Computed values

InSn2I5 in No. 140 was studied in PBEsol, on the structure from r²SCAN+rVV10, of the electrons alone, where its n_PBEsol equals 2.983 and its PBEsol-calculated refractive-index anisotropy Δn equals 0.275. Within HSE06, cotunnite-type calcium dichloride is found to have a calculated energy band gap of 6.56 eV. In experiments on CaCl2 (Pnnm), the band gap is 10.5 eV (single crystal, XPS and quantum yield). Sr2Cu3O5 in No. 71 was studied in r²SCAN, from the optical spectrum, where its conduction-electron plasma energy equals 3.33 eV. Within r²SCAN+rVV10, Cs2Pb2Sn2O7 in P-3m1 is found to have a total magnetic moment per atom of 0.00 Bohr magnetons per atom. NaMgN in P4/nmm was studied in r²SCAN+rVV10, where its total magnetic moment per atom equals 0.00 Bohr magnetons per atom. marcasite-type osmium diantimonide was studied in DD-r²SCANH with spin-orbit coupling, where its calculated energy band gap equals 0.82 eV. As measured, it has a band gap of 0.2 eV. orthorhombic antiperovskite Sr3SiO was studied in HSE06, where its cell volume per atom equals 25.6 Å³ per atom. As measured, it has a volume of 25.54 Å³/atom (diffraction). (NO2)NO2Cl2F4 in No. 1 was studied in the Bethe-Salpeter equation (on r²SCAN's bands), where its S_1–T_1 exciton energy gap equals 1018.4 meV and its S_1 exciton binding energy (BSE) equals 3.322 eV. Within r²SCAN, fluoborite (Mg3(BO3)F3) is found to have a total magnetic moment per atom of 0.00 Bohr magnetons per atom. W2O3SBr4 in No. 8 was studied in r²SCAN+rVV10, where its total magnetic moment per atom equals 0.00 Bohr magnetons per atom. Within r²SCAN, FrUTaO6 in No. 74 (no spin) is found to have a cell volume per atom of 17.6 Å³ per atom. palladium monohydride (PdH) in No. 156 was studied in PBEsol, where its logarithmically averaged phonon energy ħω_log equals 27.0 meV, its defect-free London length λ_L equals 38 nm, its superconducting coherence length in the clean limit equals 398 nm, its relative spread of the superconducting gap Δ_k across the Fermi surface equals 77 % and its product λ⟨ω²⟩ of EPC constant and mean square phonon frequency equals 1536 meV². CaPb2Cl6 in No. 189 was studied in r²SCAN+rVV10, where its min. optical phonon freq. equals 25 cm^-1 and its highest vibrational frequency equals 255 cm^-1. Within r²SCAN+rVV10, Ag2HgTiS4 in I-4 is found to have a total magnetic moment per atom of 0.00 Bohr magnetons per atom. Within HSE06, Hg3Te2O4F4 in No. 2 is found to have a total magnetic moment per atom of 0.00 Bohr magnetons per atom. Within perturbation theory (r²SCAN), BaMg2Bi2 in No. 164 (temperature: 300, bands: hse06, carriers: electrons, doping: 19) is found to have an ε_∞ (AMSET input) of 10.5. Cs2PdCl4F in No. 38 was studied in r²SCAN, where its total magnetic moment per atom equals 0.00 Bohr magnetons per atom. Within optB86b-vdW, NH4Cl3 in No. 160 is found to have an enthalpy of formation of -0.55 eV atom⁻¹. Nb3P2Te2 in R-3m was studied in r²SCAN+rVV10, from the Fermi surface, where its average plasma frequency ω_p equals 3.08 eV. silver orthovanadate (Ag3VO4) in No. 218 was studied in HSE06, where its calculated lowest direct bandgap equals 2.30 eV. Within r²SCAN, ZnGa4P4S in No. 44 is found to have a static dielectric constant ε_0 of 11.0. Within r²SCAN+rVV10, Cs2GaIBr6 in No. 15 is found to have a calculated energy band gap of 2.79 eV. beryllium (Be) in No. 194 was studied in r²SCAN+rVV10, where its enthalpy of formation equals 0.03 eV atom⁻¹. Ca3PCl3 in No. 221 was studied in HSE06, where its calculated lowest direct bandgap equals 2.75 eV. Within rev-vdW-DF2, cesium trifluorostannate (CsSnF3) in No. 160 is found to have an enthalpy of formation of -2.60 eV atom⁻¹. Within HSE06, Ba3SeS2 in No. 164 is found to have a calculated lowest direct bandgap of 3.15 eV. Within r²SCAN, LiPbSb in P42/mmc is found to have an E_hull (compound itself excluded from the hull) of 103 meV per atom and a total density of states (TDOS) at E_F of 0.04 per eV per atom. ZrBeSi in No. 187 was studied in r²SCAN+rVV10, where its total magnetic moment per atom equals 0.00 Bohr magnetons per atom. Sr2PdSiC6 in No. 187 (wavelength: 633, thickness: 10) was studied in PBEsol, from the optical spectrum, where its conduction-electron plasma energy equals 3.82 eV. YCuAl3 in No. 107 was studied in r²SCAN, where its electrical resistivity of a square nanowire 8 nm wide at 300 K (r2SCAN) equals 34.7 μΩ cm. Within r²SCAN, BaZrN2 in No. 129 is found to have a density ρ of 5.83 g/cm³, an E_hull (compound itself excluded from the hull) of -136 meV per atom and a crystal binding energy relative to isolated atoms of 5.86 eV atom⁻¹. Within r²SCAN+U, RbSrCo2O4 in No. 82 is found to have a largest atomic magnetic moment of 2.79 μ_B, a saturation magnetization of 0.10 T and an E(lowest non-FM order) − E(FM) of -100 meV per magnetic atom.